10H-SZn (No. 186), +1.5% axial strain in the [11-20] direction by GGA-PBEsol => average volume per atom 19.3 Å^3/atom [measured: unstrained SZn (10-layer polytype, P63mc): volume 19.76 Å³/atom (diffraction)]
Ni-Cu-Sn compound Ni3Cu3Sn2 (No. 25), biaxially strained by +1% in the (100) plane by GGA-PBEsol => average volume per atom 13.2 Å^3/atom
potassium sodium lithium arsenide K3Na3Li6As4 (No. 8) by GGA-PBEsol => average volume per atom 25.9 Å^3/atom
gallium aluminum phosphide GaAlP2 (No. 115) by r²SCAN => average volume per atom 20.6 Å^3/atom
tantalum vanadium carbide Ta4VC5 (No. 12), at 6 GPa by MACE-MPA-0 (machine-learned potential) => average volume per atom 10.6 Å^3/atom
Al2BP3 (I-4m2) by PET-OMAD-S (machine-learned potential) => average volume per atom 17.2 Å^3/atom
B4C4CuLi3 (No. 10) by GGA-PBE => average volume per atom 8.1 Å^3/atom
Hg2Mg2SSeTe2 (No. 99) by rev-vdW-DF2 => average volume per atom 24.6 Å^3/atom
Mo2Se3Te (No. 44), biaxially strained by +3% in the (010) plane by r²SCAN+D3(BJ) => average volume per atom 22.7 Å^3/atom
Ba2GaTaO6 (P4/mmm) by PET-OMAD-S (machine-learned potential) => average volume per atom 13.2 Å^3/atom
RuNiSi4 (P4/mmm) by AM05 => average volume per atom 13.8 Å^3/atom
BaMoO2S (P4/mmm) by MACE-MPA-0 (machine-learned potential) => average volume per atom 18.0 Å^3/atom
hafnium tin oxide HfSnO4 (No. 8) by r²SCAN => average volume per atom 14.3 Å^3/atom
InScO3 (R3c) by CHGNet 0.3.0 (machine-learned potential) => average volume per atom 12.6 Å^3/atom
Cd2SeTe (No. 156), biaxially strained by +0.8% in the (0001) plane by PET-OMat-S (machine-learned potential) => average volume per atom 33.4 Å^3/atom
corundum-type Ti2O3 (R-3c), +1.5% uniaxial strain along [0001] by MACE-MPA-0 (machine-learned potential) => average volume per atom 10.6 Å^3/atom [measured: unstrained Ti2O3 (R-3c): volume 10.53 Å³/atom (diffraction)]